First-principles data

GGA-PBE gives a freestanding sheet of MoWO6 (uniaxially strained in-plane by +2%, normal to a shortest lattice vector) an in-plane transverse strain of -0.369 %. GGA-PBEsol gives rhombohedral SnMnO3 (R3c, rhombohedral) (+2% (0001) biaxial strain) (remark: doubtful: differences from other cells or methods may come from unequal k-meshes, smearings or other settings) a highest spin magnetic moment among all atomic sites of 3.933 μB. PBE+D3(BJ) predicts that hexagonal WS2 (P6_3/mmc, hexagonal) (uniaxial [1-100] strain of +0.75%) has a mean atomic volume of 18 A^3/atom. Experiment gives unstrained WS2 (P63/mmc) a volume of 17.68 Å³/atom (diffraction). GGA-PBE predicts that orthorhombic YGaSc2N4 (Imm2, orthorhombic) has an orientationally averaged effective hole mass (harmonic average) of 0.369 mₑ. r2SCAN+D3(BJ) predicts that tetragonal Bi2O2Se (I4/mmm, tetragonal) (at 3 GPa) has a calculated bandgap of 0.9 eV. MACE-MPA-0 (machine-learned potential) gives triclinic Si2As3PO14 (P1, triclinic) a heat of formation of -1.8 eV atom⁻¹. LDA predicts that cubic LuH2 (Fm-3m, cubic) (cell parameters taken from LaH2) has a C44 of 27.00 GPa, a VRH Poisson's ratio of -0.094, a longitudinal wave velocity of the polycrystalline aggregate of 2.738 km/s, an aggregate shear-wave velocity VS of 2.018 km/s and a θD^el of 266.5 K. rev-vdW-DF2 gives trigonal Ge2SbGaTe5 (P3m1, trigonal) (at 3 GPa) a calculated bandgap of 0.0 eV. rSCAN gives trigonal PbGe3 (P3m1, trigonal) a lowest optical phonon frequency at Γ (imaginary shown as negative) of 34.78 cm^-1. r2SCAN+D3(BJ) gives trigonal MoWS3Se (P3m1, trigonal) a mean atomic volume of 19 A^3/atom. LDA gives monoclinic SnSiO4 (P2_1, monoclinic) an effective mass of electrons of 0.59 mₑ. WC predicts that Cd3Mg3SSe5 (P3m1) has a heat of formation of -0.9 eV atom⁻¹. GGA-PBE gives hexagonal Co4NbTa (P-6m2, hexagonal) (spin polarisation off) a density of electronic states g(E) within roughly 0.4 eV on either side of the Fermi level of 1.517 states/eV per atom and a relative energy (reference: run with ferromagnetic initial moments) of 2.20 meV per Co atom. GGA-PBE predicts that monoclinic RbCs5Br6 (P2/m, monoclinic) (uniaxial [100] strain of -1.6%) has a total energy per atom referenced to zero strain of 0.624 meV/atom and a longitudinal stress in uniaxial tension (+) or compression (−) of -0.284 GPa. revPBE predicts that AuNaTe4 (P2/c) has a calculated lowest direct band-gap energy E_dir of 0.868 eV. SevenNet-l3i5 (machine-learned potential) gives monoclinic Hf2CN (Cm, monoclinic) a ΔE vs. C2/m order of -7.701 meV/atom. GGA-PBEsol gives ScGaAl2N4 (Pm) a lattice parameter along the a axis of 5.139 Å, a unit-cell edge length b of 3.220 Å, a length of lattice vector c of 5.599 Å, a ρ of 4.028 g/cm3, an average distance from each atom to its closest neighbor of 1.918 Å and a ∠(a, c) of the conventional cell of 90.18 deg. GGA-PBE gives GeSi4C5 (I-4) (on the lattice of SnSi4C5) (remark: doubtful) an effective mass of electrons of 0.30 mₑ. PET-OMAD-S (machine-learned potential) gives rhombohedral InHg (R-3m, rhombohedral) a mean atomic volume of 25 A^3/atom. Experimentally, it has a volume of 24.12 Å³/atom (diffraction). optB88-vdW gives a freestanding sheet of Mo2W2S5Se3 (uniaxially strained in-plane by +2.4%, normal to a shortest lattice vector) (remark: doubtful) an E_vac − E_CBM of 3.9 eV. PBE+D3(BJ) predicts that trigonal Ga4TeSeS2 (P3m1, trigonal) (uniaxial [1-100] strain of +1%) (remark: without LO-TO splitting) has an ω_max(Γ) of 330 cm^-1. GGA-PBEsol gives B2 IrAl (Pm-3m) a lattice parameter along the a axis of 2.993 Å, a ρ of 13.57 g/cm3 and an average distance from each atom to its closest neighbor of 2.592 Å. Measurements on it find a = 2.987 Å (B2, Ir-rich, nominal 49 at.% Al, powder metallurgy alloy, XRD) and a density of 13.709 g/cm³ (X-ray). PET-OMAD-S (machine-learned potential) gives orthorhombic PtTaSi2 (Pmn2_1, orthorhombic) a mean atomic volume of 14 A^3/atom. GGA-PBEsol predicts that monoclinic HfSiO4 (P2, monoclinic) has a heat of formation of -3.0 eV atom⁻¹. When HfSiO4 (hafnon (zircon structure), I41/amd) is measured, the formation enthalpy is -2050.6 kJ/mol, or -3.5422 eV/atom (298 K, drop solution calorimetry). GGA-PBEsol predicts that rhombohedral Ga3In2As5 (R3m, rhombohedral) has a mean atomic volume of 25 A^3/atom. GGA-PBE gives Ti (Im-3m) a mean atomic volume of 17 A^3/atom. As measured, it has a volume of 17.68 Å³/atom (298 K, diffraction). PBE0@PBE predicts that monoclinic GaIn2P3 (Cm, monoclinic) (-1.5% (001) biaxial strain) has a calculated lowest direct band-gap energy E_dir of 2.375 eV. PET-OMAD-S (machine-learned potential) predicts that rhombohedral GeTa3C3Sn (R3m, rhombohedral) (remark: without LO-TO splitting) has an ω_max(Γ) of 716 cm^-1. WC gives hexagonal Co6MoNb (P-6m2, hexagonal) (remark: doubtful: it includes the strain energy of another functional's geometry) a heat of formation of -0.2 eV atom⁻¹. r²SCAN gives tetragonal Al2CuNi (P4/mmm, tetragonal) a density of electronic states g(E) within roughly 0.2 eV on either side of the Fermi level of 0.229 states/eV per atom and a mean magnitude of the group velocity on the Fermi surface of 9.268 10⁵ m/s. LDA predicts that BaHfH6 (C2/m) has a ρ of 7.387 g/cm3, an average distance from each atom to its closest neighbor of 2.029 Å, a lattice parameter along the a axis of 6.809 Å, a unit-cell edge length b of 3.354 Å, a length of lattice vector c of 7.167 Å and a ∠(a, c) of the conventional cell of 117.9 deg. PET-OMat-S (machine-learned potential) predicts that monoclinic Pt4GeSi3 (P2_1, monoclinic) (remark: without LO-TO splitting) has an ω_max(Γ) of 394 cm^-1.